* In₇Pb₂ (P-31m, no. 162): DFT-LDA volume 25.8 Å3/atom
* Zr2Cu4SiGe3 (Amm2): r²SCAN volume 15.1 Å3/atom
* Rb2CuAuC4 (Pmmm): GGA-PBEsol volume 25.3 Å3/atom
* Sc4Se3STe2 (C2), -2% biaxial strain in the (010) plane: r²SCAN volume 25.9 Å3/atom
* Ca₅Se₆Sr (C2/m, no. 12): PET-OMat-S+D3(BJ) (machine-learned potential) volume 26.2 Å3/atom
* Cu₂Mo (P4/mmm, no. 123): r²SCAN volume 17.1 Å3/atom
* Ag₂AuPd₂Sn (P1, no. 1): GGA-PBEsol volume 16.6 Å3/atom
* Sc3GaN (Pm-3m): SCAN volume 16.7 Å3/atom
* cubic Na3Sb (Fm-3m), +0.5% uniaxial strain along [001]: MACE-MPA-0 (machine-learned potential) volume 26.3 Å3/atom; vs measured: unstrained Na3Sb (P63/mmc): volume 29.48 Å³/atom (diffraction)
* In5As4Sb (R3m): GFN1-xTB (tight binding) volume 29.4 Å3/atom
* Ti4FeNi (P4/mmm): PET-OMat-S (machine-learned potential) volume 14.4 Å3/atom
* Sn3GeO8 (P-4m2), at 2.5 GPa: rigid-ion Morse (force field) volume 12.3 Å3/atom